DFT results

We ran MACE-MPA-0 (machine-learned potential) on tetragonal Ag3Na5O4 in I4/mmm, tetragonal and found that its incompressibility is 41 GPa.
We ran DFT (PBEsol) on dhcp aluminum and found that its incompressibility is 82 GPa. Experiment gives Al (Fm-3m) a bulk modulus of 75 GPa (293 K).
When hexagonal gallium nitride in P-6m2, hexagonal is calculated with DFT-LDA (remark: doubtful: it relaxed to a cell whose proportions differ from the given one's by over 8%), the incompressibility is 118 GPa. In experiments on GaN (hexagonal, P63mc), the bulk modulus is 210 GPa (Voigt average of measured single-crystal stiffnesses).
When trigonal Cd2AsCl in P3m1, trigonal is calculated with DFT-LDA, the incompressibility is 37 GPa.
When rhombohedral CsO3Cl in R3m, rhombohedral is calculated with DFT (PBEsol), the incompressibility is 15 GPa.
We ran PET-OMat-S (machine-learned potential) on hexagonal Co2MoVSb4 in P-6m2, hexagonal and found that its incompressibility is 124 GPa.
When rhombohedral AgLiTa2O6 in R3, rhombohedral is calculated with MACE-MPA-0 (machine-learned potential), the incompressibility is 112 GPa.
We ran PET-MAD-S 1.6+D3(BJ) (machine-learned potential) on trigonal CdBe3S3Se in P3m1, trigonal and found that its incompressibility is 79 GPa.
We ran DFT-LDA on cubic copper in Fm-3m, cubic and found that its incompressibility is 179 GPa. Experiment gives it a bulk modulus of 140 GPa (cold-drawn).
We ran MACE-MPA-0 (machine-learned potential) on HfTa2O6 in P-3m1 (remark: doubtful: it relaxed to a cell whose proportions differ from the given one's by over 8%) and found that its incompressibility is 293 GPa.
When tetragonal TlGa2Sb3 in I-4m2, tetragonal is calculated with PET-OMat-S (machine-learned potential), the incompressibility is 38 GPa.
We ran GFN1-xTB (tight binding) on Ge5C3 in P-43m and found that its incompressibility is 121 GPa.
We ran PET-OMAD-S (machine-learned potential) on rock-salt titanium carbide and found that its incompressibility is 277 GPa. In the lab, it shows a bulk modulus of 240 GPa.
When cubic nickel selenide in F-43m, cubic is calculated with PET-OMat-S (machine-learned potential), the incompressibility is 86 GPa.
When orthorhombic Ta2CrC3 in Immm, orthorhombic is calculated with MACE-MPA-0 (machine-learned potential), the incompressibility is 308 GPa.
We ran PBE+D3(BJ) on Cd2I3Cl in R-3m and found that its incompressibility is 17 GPa.
When trigonal MgZn3S2Te2 in P3m1, trigonal is calculated with PBE+D3(BJ), the incompressibility is 54 GPa.
When Zn7S5Se2 in R3m is calculated with Stillinger-Weber (force field), the incompressibility is 83 GPa.
We ran MACE-MPA-0 (machine-learned potential) on tetragonal TiNiSi2 in P4/mmm, tetragonal and found that its incompressibility is 187 GPa.
When cubic PdAu in Pm-3m, cubic is calculated with r2SCAN meta-GGA, the incompressibility is 164 GPa.
When rock-salt zirconium nitride in Fm-3m, cubic is calculated with r2SCAN meta-GGA, the incompressibility is 264 GPa. Measurements on it find a bulk modulus of 216 GPa (single crystal, from measured single-crystal elastic constants).
We ran MACE-MPA-0 (machine-learned potential) on hexagonal SrIn2SbP in P63mc, hexagonal and found that its incompressibility is 39 GPa.
When orthorhombic NbZrTi2Si8 in Amm2, orthorhombic is calculated with PET-MAD-S 1.6 (machine-learned potential), the incompressibility is 132 GPa.
When rhombohedral ordered InAs0.8Sb0.2 in R3m, rhombohedral is calculated with MACE-MPA-0+D3(BJ) (machine-learned potential), the incompressibility is 53 GPa.